Pt2AuZn6 (C2/m); DFT-HSE06; calculated band-gap energy 0.00 eV
Ga3In3S8 (Imm2), neutral S vacancy (site 4 of 4), 28-atom cell, from the pure elements; optPBE-vdW (remark: doubtful: it includes the strain energy of another functional's geometry); defect formation enthalpy ΔH_f 1.38 eV
Ag2SbTe2Se (Cmc21); DFT-r2SCAN; lattice parameter a 12.57 Å; b-axis lattice constant 7.268 Å; cell parameter along the c axis 8.089 Å; crystal density 6.039 g cm⁻³; average nearest-neighbor distance ⟨d_NN⟩ 2.647 Å; shortest interatomic contact 2.555 Å
NbMoCr2C2 (P4mm), neutral Cr vacancy (site 2 of 2), 24-atom cell, from the pure elements; PET-OMat-S (machine-learned potential); defect formation enthalpy ΔH_f 2.14 eV
Zr12HfMg3 (P4/mmm), Cu dopant on a Mg site (site 1 of 2), 1 in 6; r2SCAN+SOC (remark: doubtful: it includes the strain energy of another functional's geometry); substitutional energy 0.30 eV
ScSb5Se6Te3 (Cm), 2D form, 1 layer; DFT (LDA) (remark: doubtful); CBM depth below vacuum 3.92 eV
TiTaMo2 (P4mm); DFT-HSE06; calculated band-gap energy 0.00 eV
Al2PAs (P3m1), neutral P vacancy (site 2 of 4), 64-atom cell; DFT-PBEsol (remark: doubtful: the moment doesn't fit the electron count, so bands are partly filled on this k-mesh); net magnetic moment of the simulation cell (spin only) 0.556 μB; largest local spin magnetic moment μ_spin 0.046 μB
TlSe-type TlInTe2 (I4/mcm), (101) surface, 5.4 Å film; DFT-PBEsol; surface energy per unit area 0.21 J/m2
BiInTe2(11-20) (R3m), 13.1 Å film; HISS; calculated band-gap energy 1.11 eV
Gd3MgO (R-3m), Cd dopant on a Mg site, 1 in 6; DFT-PBEsol; substitutional energy -0.63 eV
molybdenum(IV) telluride (P-6m2), 2D form, 2 layers; rVV10; CBM depth below vacuum 4.02 eV; vs expt.: MoTe2 (P63/mmc): electron affinity 4.14 eV (film, 5.6 nm, UPS valence edge combined with the Tauc gap)
In2ZnY (P4/mmm), Sc dopant on an Y site, 1 in 8; DFT-r2SCAN; lattice parameter a 4.453 Å; cell parameter along the c axis 4.464 Å; average nearest-neighbor distance at the 12-coordinate dopant site 3.096 Å; relative variation of the volume per atom -1.185 %
RhNaRb2Br6, (10-10) thin film, about 13 Å thick (on the ordered crystal's own axes), with Cs for the outermost Rb; DFT (LDA); CBM depth below vacuum 3.74 eV
GaCoZr4 (P4/mcc), neutral Zr-on-Ga antisite defect, 24-atom cell, from the pure elements; PET-OMat-S (machine-learned potential); defect formation enthalpy ΔH_f 2.12 eV
Ag5F4Br(100) (I4/m), 7.8 Å film; HSEsol (remark: doubtful: the cells may differ in a second way, such as a distortion that only some of them made, so their differences needn't come from the stated change); calculated E_g^dir 2.131 eV